Li2Eu (Fd-3m) / PET-OMat-S (machine-learned potential) (remark: without LO-TO splitting) / top zone-centre optical mode 304 1/cm
Hf2ZrNbO8 (Pmm2) / MACE-MPA-0 (machine-learned potential) (remark: without LO-TO splitting) / top zone-centre optical mode 672 1/cm
B2 LaHg, +3% (001) biaxial strain, out-of-plane dimension fixed / r2SCAN meta-GGA (remark: without LO-TO splitting) / top zone-centre optical mode 60 1/cm
CuGaSeTe (I212121), biaxially strained by +3% in the (001) plane / PET-MAD-S 1.6 (machine-learned potential) (remark: without LO-TO splitting) / top zone-centre optical mode 214 1/cm
Li2Ca4ZnCd (R-3m) / GGA-PBE (remark: without LO-TO splitting) / top zone-centre optical mode 267 1/cm
WZ indium phosphide / PBEsol+D3(BJ) (remark: without LO-TO splitting) / top zone-centre optical mode 339 1/cm; vs observed: InP (zinc blende, F-43m): highest zone-centre phonon 305 cm⁻¹ (single crystal, 300 K, Raman scattering)
hexagonal diamond silicon (P63/mmc), biaxially strained by +2.4% in the (0001) plane / DFT-LDA (remark: without LO-TO splitting) / top zone-centre optical mode 496 1/cm; vs observed: unstrained Si (4-layer polytype, P63/mmc): highest zone-centre phonon 516 cm⁻¹ (powder, Raman at room temperature)
tetragonal magnesium fluoride, biaxially strained by -1.2% in the (001) plane / PET-OMAD-S+D3(BJ) (machine-learned potential) (remark: without LO-TO splitting) / top zone-centre optical mode 529 1/cm; vs observed: unstrained MgF2 (P42/mnm): highest zone-centre phonon 515 cm⁻¹ (polarized Raman scattering at room temperature)
WMoS2Se2, sheet, strained +0.8% along both in-plane axes / GFN1-xTB (tight binding) (remark: without LO-TO splitting) / top zone-centre optical mode 399 1/cm
C11b niobium disilicide / GGA-PBEsol (remark: without LO-TO splitting) / top zone-centre optical mode 335 1/cm
Co3NiCu (R3m) / EAM (force field) (remark: without LO-TO splitting) / top zone-centre optical mode 302 1/cm
cubic perovskite potassium nickel trifluoride, biaxially strained by +1.6% in the (001) plane / CHGNet 0.3.0+D3(BJ) (machine-learned potential) (remark: without LO-TO splitting) / top zone-centre optical mode 321 1/cm; vs observed: unstrained KNiF3 (cubic perovskite, Pm-3m): highest zone-centre phonon 446 cm⁻¹ (infrared-active stretching mode, infrared spectroscopy)